Computed values

Task: estimate the LDA result for CaLaPd2Sb2 (space group P-3m1) (on the lattice of BaLaPd2Sb2).
Answer: computed electronic band gap 0.00 eV

Experiment gives Ba2MnO3 (Cc) a volume of 17.88 Å³/atom (diffraction).
Task: estimate the r2SCAN+rVV10 result for the barium manganese oxide Ba₂MnO₃ (space group #71).
Answer: V/N 16.9 Å^3/atom

Q: What does EAM (force field) give for B19 TiAu ((100)-plane biaxial strain: -3%, cell clamped out of plane) (remark: without LO-TO splitting)?
A: The highest phonon wavenumber at q = 0 (without LO–TO splitting) is 239 1/cm.

Q: What does r2SCAN-L give for CaPd2P2 (space group P4/mmm)?
A: The V/N is 17.1 Å^3/atom.

Task: estimate the PBEsol result for the lead magnesium selenide Pb₃MgSe₄ (space group #166).
Answer: E_f -0.69 eV atom⁻¹

Q: What does rev-vdW-DF2 give for the indium aluminum gallium selenide In₂AlGaSe₄ (space group #5) (remark: doubtful: the cell and its end members may not have kept one structure)?
A: The ΔE_mix vs. C2/c InGaSe₂ and C2/c InAlSe₂ is 1.595 meV per atom.

In experiments on SrF2 (Fm-3m), the volume is 15.54 Å³/atom (diffraction).
Q: What does PBEsol give for Ni2In-type strontium fluoride (space group #194)?
A: The V/N is 13.8 Å^3/atom.

Q: What does LDA give for Ba₃As₃P₃N₈O₆ (space group #1) (remark: doubtful: it includes the strain energy of another functional's geometry)?
A: The E_f is -1.52 eV atom⁻¹.

Task: estimate the r2SCAN result for CoSi (cobalt monosilicide) (space group #71) (+2.25% [010]/[001] shear strain).
Answer: average DOS within approximately ±0.2 eV of the Fermi level 0.513 states/eV per atom, Fermi velocity averaged over the Fermi surface 3.117 10⁵ m/s, E_strain 2.596 meV per atom and stress in shear 3.216 GPa

Experimentally, Sr2SnO4 (Cmce) at ambient pressure has an optical gap of 4.6 eV (roughly, at an unstated temperature, by optical absorption).
Q: What does r2SCAN+D3(BJ) give for Sr₂SnO₄ (strontium orthostannate) (space group #64) (pressurized to 2.5 GPa)?
A: The computed direct gap Eg,dir is 4.016 eV.

Q: What does rVV10 give for FeC₄O₄ (space group #72) (constrained to the RuC₄O₄ lattice) (remark: without LO-TO splitting)?
A: The highest phonon wavenumber at q = 0 (without LO–TO splitting) is 2084 1/cm.

Task: estimate the r2SCAN+SOC result for Lu₄Pt₄AlGa intermetallic (space group #12).
Answer: average DOS within approximately ±0.4 eV of the Fermi level 0.565 states/eV per atom and ΔE_mix vs. Immm Lu₂Pt₂Al and Immm Lu₂Pt₂Ga -1.999 meV per atom

Q: What does rVV10 give for PdGeS₄ (space group #10) (pressurized to 2 GPa)?
A: The V/N is 19.2 Å^3/atom.

Q: What does r2SCAN give for Hf₄Al₂CN (space group #164)?
A: The phonon contribution to the basal-plane electrical resistivity at room temperature is 22.86 micro-ohm cm, the e-ph resistivity at room temperature (I ∥ c) is 29.71 micro-ohm cm, the electron-phonon coupling strength λ is 0.354 and the electron mean free path λ (300 K) is 7.707 nm.

Task: estimate the r2SCAN result for SnGe₇Si₄ (space group #1) (-1.6% (001) biaxial strain).
Answer: lattice parameter a 6.825 Å, b-axis length 6.826 Å, cell length c 6.962 Å, volumetric mass density 4.625 g/cm³, average nearest-neighbor distance 2.390 Å and shortest center-to-vertex distance in the Sn coordination polyhedron 2.543 Å

Task: estimate the rSCAN result for AcAg2BSe3S (space group P1) (remark: doubtful: it includes the strain energy of another functional's geometry).
Answer: E_f -0.89 eV atom⁻¹